DFT results

| crystal | space group | case | method | computed band gap [eV] | experiment |
|---|---|---|---|---|---|
| GaB2F7 | #1 | - | HSE06 | 6.81 | - |
| Te7O12F4 | #1 | - | HSE06 | 4.35 | - |
| NaSn2F5 | #2 | - | r²SCAN+rVV10 | 3.51 | - |
| CuIn5S8 | F-43m | - | HSE06 | 1.15 | CuIn5S8 (alloy, Fd-3m): band gap = 1.35 eV (0 K, intrinsic resistivity and Hall effect) |
| MgF6 | I4/mmm | - | evGW0 | 8.90 | - |
| Mg5GeSb2 | R-3m | - | HSE06 | 0.56 | - |
| In3GaN4 | #8 | - | r2SCAN | 0.33 | - |
| NaNbWO6 | #146 | no spin | r2SCAN | 2.85 | - |
| hexagonal GaN | - | - | r2SCAN | 2.35 | band gap = 3.44 eV (hexagonal, 298 K) |
| RbIBr2 | #62 | - | HSE06 | 3.02 | - |
| RbGaSi2Te6 | #1 | - | HSE06 | 2.15 | - |
| Sn2Sb2Se5 | #164 | - | r²SCAN+rVV10 | 0.26 | - |
| Na5TaO5 | #15 | - | DD-r²SCANH with spin-orbit coupling | 6.02 | - |
| LiAgTe | #62 | - | r²SCAN+rVV10 | 1.05 | - |
| BiInTeSe2 | #160 | - | HSE06 | 1.03 | - |
| CsAgPdCl6 | #216 | - | HSE06 | 0.82 | - |
| GaBr2 | #52 | - | HSE06 | 3.71 | - |
| RbBeF3 | #36 | - | HSE06 | 8.99 | - |
| MgBe2P2 | #164 | - | HSE06 | 1.30 | - |
| Li6Zr4S11 | #12 | - | HSE06 | 2.03 | - |
| HBr phase III | #36 | - | r2SCAN | 5.30 | - |
| Rb3(NO2)I2 | #5 | - | DD-r²SCANH with spin-orbit coupling | 6.27 | - |
| RbBCl4 | #88 | - | r²SCAN+rVV10 | 5.86 | - |
| Ba5Ta4O15 | P-3m1 | - | HSE06 | 4.55 | band gap = 3.98 eV (powder, UV-vis diffuse reflectance) |